Simulation summary

Compound  Space group  Case  Functional  Remark  VBM depth below vacuum [eV]  experimental value
InGaSbBi  R3m  (11-20) surface, 4.5 Å film  DFT (PBEsol)  -  4.7  -
(010)-oriented monoclinic Cd3SSe3Zn surface  No. 8  10.4 Å film  DFT (PBEsol)  -  5.8  -
(110)-oriented zincblende gallium antimonide surface  -  4.3 Å film  DFT (PBE)  -  4.6  ionisation energy 4.76 eV (single crystal, (110) face, photoelectric threshold)
(110)-oriented zincblende mercuric selenide surface  No. 216  6.7 Å film  DFT (PBEsol)  -  5.4  HgSe (F-43m): ionisation energy 5.8 eV (photoelectric threshold)
rhombohedral antimony(III) telluride (Sb2Te3)  No. 166  two-dimensional (2D) nanosheet, 1 layer  PBE+D3(BJ)  -  4.9  -
(100)-oriented orthorhombic SSe2Zn3 surface  No. 36  5.9 Å film  DFT (PBEsol)  -  6.1  -
(11-20)-oriented rhombohedral AsP surface  No. 160  12.7 Å film  revTPSS  -  4.8  -
(010)-oriented monoclinic Ba2LaO6Ta surface  No. 12  6.1 Å film  DFT (PBEsol)  -  4.2  -
InGaAlP3  Imm2  (010) surface, 4.0 Å film  DFT (PBE)  -  5.5  -
(11-20)-oriented CuPt-ordered AsGa2Sb surface  No. 160  4.2 Å film  DFT (PBE)  -  5.0  -
(11-20)-oriented trigonal GeSi3 surface  No. 156  7.7 Å film, hydrogen-capped  hybrid DFT (HSE06)  -  5.2  -
Janus SSeSn  -  two-dimensional (2D) nanosheet, 4 layers  PBE+D3(BJ)  doubtful  5.5  -
Hf3S4Se2  Cm  sheet, 2 layers  DFT (PBEsol)  -  5.9  -
(11-20)-oriented trigonal AlBP2 surface  No. 156  3.5 Å film  DFT (PBE)  -  5.6  -
Sn2H  -  sheet  r2SCAN+rVV10  -  4.7  -
rutile TiO2  P42/mnm  (110) surface, 13.0 Å film  r2SCAN+rVV10  -  7.8  ionisation energy 8.2 eV ((110) face)
AlB2N3  I-4m2  (100) surface, 4.1 Å film  PBEsol+D3  -  5.3  -
(11-20)-oriented trigonal PtSeTe surface  No. 156  3.9 Å film  DFT (PBE)  -  4.2  -
(10-10)-oriented wurtzite boron phosphide surface  -  8.3 Å film  rSCAN  -  5.3  -
(100)-oriented orthorhombic CsO2Rb surface  No. 44  6.3 Å film  DFT (PBE)  -  1.9  -
Al2PAs  Cm  (010) surface, 9.9 Å film  DFT (PBE)  -  5.5  -
hexagonal gallium(II) sulfide (GaS)  No. 186  two-dimensional (2D) nanosheet, 3 layers  HSE06@PBE  -  6.2  GaS (P63/mmc): ionisation energy 6.5 eV (ultraviolet photoemission in ultrahigh vacuum)
Pb4S2SeTe  R3m  (11-20) surface, 8.8 Å film  DFT (r2SCAN)  -  4.9  -
Sc2O3  P-3m1  (0001) surface, 16.7 Å film  DFT (PBEsol)  -  6.9  -